First-principles data

crystal & symmetry & case & functional & remark & result & observed \\
\hline
ordered BaTe$_{0.25}$Se$_{0.75}$ & No. 221 & - & PET-OMat-S (machine-learned potential) & - & volume 39.3 Å³ per atom & - \\
La$_{4}$Sb$_{2}$F$_{4}$BrCl & No. 25 & SL with (m, n) = (1, 1) & DFT-LDA & - & calculated E$_{gap}$ 0.00 eV & - \\
CdCl$_{2}$ & - & 2D form, double layer, interlayer rotation 180°, Cl–Cl eclipsed across the interface & r2SCAN+D3(BJ) & - & unit cell dimension a 3.825 Å; avg. NN distance r$_{NN}$ 2.643 Å; thickness excluding van der Waals radii 9.446 Å; centre-to-centre interlayer spacing 6.540 Å & - \\
ordered MgSn$_{0.5}$Si$_{0.5}$O$_{3}$ & No. 146 & - & DFT (PBEsol) & - & electron effective mass m* 0.37 mₑ & - \\
ordered LiTa$_{0.5}$Nb$_{0.5}$O$_{3}$ & No. 146 & SL with (m, n) = (1, 1) & GLLB-SC & - & calculated E$_{gap}$ 6.12 eV & - \\
AlInMnNi & No. 99 & SL with (m, n) = (1, 1) & PET-OMat-S (machine-learned potential) & - & volume 14.4 Å³ per atom & - \\
SrTiO3 & P4mm & - & DFT (PBE) & - & formation energy from the elements -3.15 eV atom⁻¹ & SrTiO3 (Pm-3m): formation enthalpy = -1671 kJ/mol (298 K, Kubaschewski's thermochemical tables) \\
TaNbW2C2N2 & Pmm2 & 3 + 3 superlattice & DFT (PBEsol) & - & DOS within ~0.4 eV of E$_{F}$ 0.135 states/eV per atom & - \\
ordered In$_{0.5}$Ga$_{0.5}$Te & - & 2D form, two monolayers in the same orientation, tellurium above tellurium & r2SCAN+D4 & doubtful & IP 5.26 eV & - \\
InSe & - & 2D form, double layer, interlayer rotation 180°, Se–Se eclipsed across the interface & rev-vdW-DF2 & - & electron affinity χ 4.91 eV & - \\
ordered Mo$_{0.5}$W$_{0.5}$GeSi & No. 39 & SL with (m, n) = (2, 2) & DFT (PBEsol) & - & volume 14.1 Å³ per atom & - \\
TaHfVC$_{2}$ & No. 160 & - & MACE-MPA-0 (machine-learned potential) & - & elastic stiffness constant C$_{44}$ 65.80 GPa; Γ-point frequency of the computational cell's topmost phonon branch 602.9 cm-1; Poisson's ratio (Hill) 0.311; polycrystalline longitudinal sound velocity 5.504 km/s; transverse acoustic velocity v$_{T}$ in polycrystalline form 2.883 km/s; Debye temperature Θ$_{D}$ from the average sound velocity 413.0 K & - \\
ordered AlP$_{0.5}$As$_{0.25}$Sb$_{0.25}$ & No. 82 & - & PET-OMat-S (machine-learned potential) & - & elastic stiffness constant C$_{44}$ 50.71 GPa; Γ-point frequency of the computational cell's topmost phonon branch 407.8 cm-1; Poisson's ratio (Hill) 0.263; empirically predicted hardness H$_{V}$ 5.833 GPa; polycrystalline longitudinal sound velocity 6.099 km/s; transverse acoustic velocity v$_{T}$ in polycrystalline form 3.459 km/s & - \\
Li$_{2}$SrTaNbO$_{7}$ & No. 123 & SL with (m, n) = (2, 2) & SevenNet-0 (machine-learned potential) & - & compression modulus 100 GPa & - \\
InGaSbBi & P3m1 & 3 + 3 superlattice & DFT (PBEsol) & - & D$_{calc}$ 6.446 g/cm^3; avg. NN distance r$_{NN}$ 2.758 Å; unit cell dimension a 4.544 Å; lattice constant c 22.27 Å; average nearest-neighbor distance around In (CN = 4) 2.838 Å; average nearest-neighbor distance around Ga (CN = 4) 2.734 Å & - \\
Co2NiPdGeSi3 & Pm & 2 + 2 superlattice & PW91 & doubtful: it includes the strain energy of another functional's geometry & formation energy from the elements -0.43 eV atom⁻¹ & - \\
TiPtSiGe & No. 6 & SL with (m, n) = (1, 1) & LAK & - & DOS within ~0.4 eV of E$_{F}$ 0.373 states/eV per atom & - \\
PtNi$_{2}$Cu & No. 156 & - & rSCAN & - & DOS within ~0.4 eV of E$_{F}$ 1.003 states/eV per atom; spin polarization near E$_{F}$ -66.15 %; largest local magnetic moment (spin contribution) 0.813 Bohr magnetons & - \\
RuRhNi$_{2}$ & No. 156 & - & PET-OMat-S (machine-learned potential) & - & formation energy from the elements 0.10 eV atom⁻¹ & - \\
ZrTaMo & No. 67 & SL with (m, n) = (2, 2) & DFT (PBEsol) & - & DOS within ~0.4 eV of E$_{F}$ 1.122 states/eV per atom & - \\
PbGeSe$_{2}$Te & - & 2D form & r2SCAN+SOC & doubtful & work function 5.94 eV & - \\
ordered In$_{0.25}$Ga$_{0.5}$Al$_{0.25}$As$_{0.5}$P$_{0.5}$ & No. 6 & SL with (m, n) = (1, 1) & HSE06@PBE & - & calculated E$_{gap}$ 1.20 eV & - \\
PbBi2Te4 & - & sheet, two layers, parallel, Te over a deeper Te & hybrid DFT (HSE06) & - & electron affinity χ 4.34 eV & - \\
ordered Zn$_{0.5}$Cd$_{0.5}$Se$_{0.5}$Te$_{0.5}$ & No. 25 & SL with (m, n) = (1, 1) & PBE+D3(BJ) & - & electron effective mass m* 0.06 mₑ & - \\
ZrWN$_{2}$ & No. 187 & - & DFT (PBE) & - & DOS within ~0.4 eV of E$_{F}$ 0.184 states/eV per atom & - \\
ZrSSe & - & 2D form, two monolayers in the same orientation, sulfur above zirconium & DFT-LDA & doubtful & electron affinity χ 5.65 eV & - \\
ordered Hf$_{0.5}$Zr$_{0.5}$SnO$_{4}$ & No. 2 & SL with (m, n) = (1, 1) & SevenNet-0 (machine-learned potential) & - & Debye temperature Θ$_{D}$ from the average sound velocity 492.9 K & - \\
Nb$_{2}$W$_{4}$IrPt & No. 6 & - & DFT-LDA & - & DOS within ~0.4 eV of E$_{F}$ 0.992 states/eV per atom & - \\
SiGeTeS3 & P1 & 1 + 1 superlattice & DFT (PBE) & - & volume 27.6 Å³ per atom & - \\
NiCuAl2 & P4/mmm & - & PET-OMat-S (machine-learned potential) & - & formation energy from the elements -0.44 eV atom⁻¹ & - \\
GaSe & - & 2D form, 180°-twisted bilayer with Se in the hollow position & r2SCAN+D3(BJ) & - & electron affinity χ 3.81 eV & - \\
BaPd$_{2}$As$_{2}$ & No. 12 & - & DFT (PBEsol) & - & calculated E$_{gap}$ 0.00 eV & BaPd2As2 (P4/mmm): band gap = 0 eV (a metal, no gap) \\